GGA-PBEsol predicts that AgBiBr₆Cs₂ double perovskite ((001)-plane biaxial strain: -1.2%) has a CBM effective mass of 0.28 m0.

GGA-PBEsol predicts that rhombohedral FeLa₂LiO₆ (R3̄) (+0.75% [0001] uniaxial strain) (remark: not the ground state) has a cell volume per atom of 11 Å³ per atom.

r²SCAN gives orthorhombic AlCu₃Pt₂TaTi (Pmm2) ((001)-plane biaxial strain: -2%) a cell volume per atom of 14 Å³ per atom.

r2SCAN+D4+SOC predicts that monoclinic Cl₂H₄K₃Rb₃ (C2) has a heat of formation of -0.9 eV per atom.

rev-vdW-DF2 predicts that rhombohedral Ag₂Cl₆Ti (R3̄) (in the Ag₂ZrCl₆ lattice) has a G_Hill of 5.17 GPa, an isotropic Young's modulus in the Voigt–Reuss–Hill (VRH) scheme of 13.85 GPa, a c11 of 20.04 GPa, a c12 of 12.36 GPa and a c13 of 8.65 GPa.

r2SCAN+SOC predicts that VPdPt (Pmmn) (remark: doubtful: it includes the strain energy of another functional's geometry) has an energy relative to the ordered Pmmm structure of 1.373 meV per atom.

PET-OMat-S (machine-learned potential) gives monoclinic As₂K₄PSbSn₄ (Cm) a lowest ω_opt(Γ) (< 0 if imaginary) of 32.63 cm^-1.

HSE gives orthorhombic BaCr₂O₅ (Pmmn) (uniaxial ε_[001] = +4.5%, ε⊥ = 0) a total magnetic moment per atom of 0.0 Bohr magnetons per atom.

GGA-PBEsol gives monoclinic CaO₇V₂Zn (C2) a shear sound speed (polycrystalline) of 2.659 km s⁻¹ and a Debye temperature from elastic constants of 378.8 K.

TM gives AlS (I4/mmm) a cell volume per atom of 17 Å³ per atom.

HSE predicts that cassiterite (O₂Sn) (remark: doubtful: it includes the strain energy of another functional's geometry) has an energy difference ΔE with respect to the Pbca phase of -56.31 meV per atom.

GGA-PBEsol gives monoclinic Ag₂Co₃Cu₂ (C2/m) a heat of formation of 0.2 eV per atom.

optPBE-vdW gives hexagonal FeIr₃ (P6₃/mmc) (remark: not the ground state) a total magnetic moment per atom of 0.6 Bohr magnetons per atom.

GGA-PBEsol predicts that orthorhombic CuIn₂MnS₄ (Amm2) has a total magnetic moment per atom of 0.5 Bohr magnetons per atom.

PBEsol+DMFT gives hexagonal AsFeTa (P6̄2m) a max. long-lived d moment (PM state) of 0.540 Bohr magnetons, a max. d-shell μ_inst of 1.796 Bohr magnetons and an effective mass enhancement of 1.688.

SevenNet-0 (machine-learned potential) gives orthorhombic Ba₄Bi₂CdN₂Sr (Cmmm) a lowest ω_opt(Γ) (< 0 if imaginary) of 34.59 cm^-1.

HSE gives monoclinic Br₆Ge₂Sr (C2/m) (remark: doubtful: it includes the strain energy of another functional's geometry) a heat of formation of -1.2 eV per atom.

Experiment gives unstrained BaNiO3 (P63mc) a volume of 13.20 Å³/atom (diffraction). PET-MAD-S 1.6 (machine-learned potential) gives hexagonal BaNiO₃ (P6₃mc) ((0001)-plane biaxial strain: +2.25%) (remark: doubtful) a cell volume per atom of 14 Å³ per atom.

GGA-PBEsol predicts that trigonal Al₂C₂CrNb₃ (P3m1) has a c33 of 305.3 GPa, a c44 of 148.3 GPa, a Poisson's ratio (Hill) of 0.232, a longitudinal wave speed cL in a polycrystal of 7.457 km s⁻¹, a shear sound speed (polycrystalline) of 4.405 km s⁻¹ and a Debye temperature from elastic constants of 610.6 K.

When RhV (P4/mmm) is measured, the volume is 13.58 Å³/atom (diffraction). PET-OMAD-S (machine-learned potential) predicts that L10 RhV has a cell volume per atom of 13 Å³ per atom.

OFR2 predicts that WFe6Ir (P4/mmm) has a total magnetic moment per atom of 1.7 Bohr magnetons per atom.

HISS predicts that trigonal Mo₂Se₂Te₄V (P3m1) has a total magnetic moment per atom of 0.1 Bohr magnetons per atom.

DFT-LDA predicts that hexagonal Bi₂Hf₆Ni (P6̄2m) has a D(E) averaged from about 0.2 eV below to about 0.2 eV above EF of 0.645 states/eV per atom.

GGA-PBEsol gives cubic GeIrMnMo (F4̄3m) (remark: doubtful) a lowest ω_opt(Γ) (< 0 if imaginary) of 172.7 cm^-1.